{"compound": "cubic NaSr2OsS6", "space_group": "No. 225", "method": "SevenNet-l3i5 (machine-learned potential)", "volume [Å³/atom]": 24.1}
{"compound": "ZrTiO4", "space_group": "R-3m", "system": "at 1.5 GPa", "method": "DFT (PBEsol)", "volume [Å³/atom]": 9.9}
{"compound": "monoclinic ordered W0.8Mo0.2N", "space_group": "No. 8", "method": "DFT (PBE)", "volume [Å³/atom]": 10.4}
{"compound": "monoclinic scandium orthotantalate (ScTaO4)", "space_group": "No. 7", "system": "at a pressure of 6 GPa", "method": "SevenNet-l3i5 (machine-learned potential)", "volume [Å³/atom]": 10.8}
{"compound": "tetragonal barium metatitanate", "system": "(110) plane strained biaxially by +3%", "lab value": "unstrained BaTiO3 (P4mm): volume 12.86 Å³/atom (diffraction)", "method": "MACE-MPA-0+D3(BJ) (machine-learned potential)", "volume [Å³/atom]": 13.6}
{"compound": "orthorhombic W3O8", "space_group": "No. 65", "system": "(001) plane strained biaxially by -0.75%", "method": "DFT (PBE)", "volume [Å³/atom]": 11.5}
{"compound": "trigonal Ba2OTe", "space_group": "No. 156", "system": "at a pressure of 1.5 GPa", "lab value": "Ba2OTe (P4/nmm) at ambient pressure: volume 31.49 Å³/atom (200 K, diffraction)", "method": "PBEsol+D3", "volume [Å³/atom]": 35.1}
{"compound": "Li8CeO6", "space_group": "R-3", "method": "DFT (PBE)", "volume [Å³/atom]": 10.1}
{"compound": "Ga2Al3BN6", "space_group": "P3m1", "method": "PET-OMAD-S (machine-learned potential)", "volume [Å³/atom]": 10.1}
{"compound": "B3Sb2As", "space_group": "Imm2", "system": "-0.75% biaxial strain in the (001) plane", "method": "MACE-MPA-0 (machine-learned potential)", "volume [Å³/atom]": 16.7}
{"compound": "monoclinic antimonic oxide (Sb2O5)", "space_group": "No. 14", "lab value": "Sb2O5 (C2/c): volume 11.37 Å³/atom (diffraction)", "method": "PET-MAD-S 1.6 (machine-learned potential)", "volume [Å³/atom]": 11.5}
{"compound": "orthorhombic Pb3HfTi2O9", "space_group": "No. 65", "system": "at a pressure of 4 GPa", "method": "SevenNet-l3i5 (machine-learned potential)", "volume [Å³/atom]": 12.9}
{"compound": "Co2Ir2GeSi3", "space_group": "Pm", "method": "SevenNet-l3i5 (machine-learned potential)", "volume [Å³/atom]": 13.3}
{"compound": "orthorhombic Mn3Fe9Co4", "space_group": "No. 47", "method": "SevenNet-l3i5 (machine-learned potential)", "volume [Å³/atom]": 11.4}
{"compound": "FePtCdPb", "space_group": "P4mm", "method": "DFT (PBEsol)", "volume [Å³/atom]": 17.8}
{"compound": "Sn2CdSeTe2", "space_group": "P3m1", "method": "SevenNet-0 (machine-learned potential)", "volume [Å³/atom]": 29.5}